Simulation summary

BClH₄Na₂O₄ in P4/nmm; mBEEF; volume 10.4 Å³/atom; vs measured: volume 10.64 Å³/atom (diffraction)
MnFe2C in P21/c; MACE-MPA-0 (machine-learned potential); volume 9.0 Å³/atom
AgLaSrTe₃ in P2₁/m; PET-OMat-S+D3(BJ) (machine-learned potential); volume 32.2 Å³/atom
Ir₅Nb₄V in P4/mmm; r2SCAN meta-GGA; volume 15.4 Å³/atom
SiSnZr₃ in Cmmm; r2SCAN meta-GGA; volume 20.8 Å³/atom
ordered W₀.₅Mo₀.₅Te₂ in Cmm2; r2SCAN+rVV10; volume 26.3 Å³/atom
Co₃FeNi₄ in R3m; PET-OMat-S (machine-learned potential); volume 10.9 Å³/atom
In3Ga2PAs4 in Imm2; MACE-MPA-0 (machine-learned potential); volume 26.7 Å³/atom
Ga₂SeTe₄ in C2/m; HSE06+D3(BJ); volume 28.1 Å³/atom
ordered AgInTe₀.₂₅Se₁.₇₅ in P1; MACE-MPA-0 (machine-learned potential); volume 30.0 Å³/atom
Ba₅Bi₂O₂ in C2/m; PBEsol+D3; volume 32.9 Å³/atom
AuPO4 in I-4; r2SCAN meta-GGA; volume 12.5 Å³/atom
Zr4Au4Al3Ga in P-43m; MACE-MPA-0 (machine-learned potential); volume 21.2 Å³/atom
H₆RuSr₂ in Fm-3m; r2SCAN meta-GGA; volume 12.2 Å³/atom; vs measured: volume 12.19 Å³/atom (diffraction)
AlNb₆Sn in Pm-3; DFT (PBEsol); volume 17.6 Å³/atom
B₃C₂Gd₂ in Cmmm; SevenNet-l3i5 (machine-learned potential); volume 12.5 Å³/atom
PtInF6 in C2/m; optB88-vdW; volume 14.3 Å³/atom
VCo3 in R-3m; r2SCAN meta-GGA; volume 10.5 Å³/atom; vs measured: VCo3 (P6/mmm): volume 11.21 Å³/atom (diffraction)
HfZrIr2Sb2 in P-42m; vdW-DF3-opt2; volume 21.5 Å³/atom
Cu₄Pt₇ in P-1; DFT (PBEsol); volume 13.8 Å³/atom
Ag₃Fr₄NaS₄ in C2/m; DFT (PBEsol); volume 34.0 Å³/atom
In₂OSc₂Y₂ in I4/mmm; SevenNet-0 (machine-learned potential) (remark: doubtful: it relaxed to a cell whose proportions differ from the given one's by over 8%); volume 22.9 Å³/atom
Ta3WMn2 in P4/mmm; MACE-MPA-0 (machine-learned potential); volume 15.4 Å³/atom
V2NiCu in P4/mmm; r2SCAN+rVV10; volume 11.8 Å³/atom
ordered Hf₀.₂Zr₀.₁Ti₀.₇Zn in I4mm; r2SCAN meta-GGA; volume 16.0 Å³/atom
Bi₃Cu₄Ge₂Hf₄SbSi₂ in Fmm2; r2SCAN meta-GGA; volume 19.1 Å³/atom
Ga₂O₇Si₂ in P2₁/c; r2SCAN meta-GGA; volume 10.9 Å³/atom
COTi₂ in P4/mmm; DFT (PBEsol); volume 9.6 Å³/atom
rock-salt LaN in Fm-3m; MACE-MPA-0 (machine-learned potential); volume 18.6 Å³/atom; vs measured: volume 18.62 Å³/atom (diffraction)
AlNbRu₃Ti in Amm2; DFT (PBEsol); volume 14.3 Å³/atom
AsBi₃S₃ in P2₁/m; PET-MAD-S 1.6 (machine-learned potential); volume 27.8 Å³/atom
Mo₈Nb in I4/mmm; HSE06 hybrid DFT; volume 15.6 Å³/atom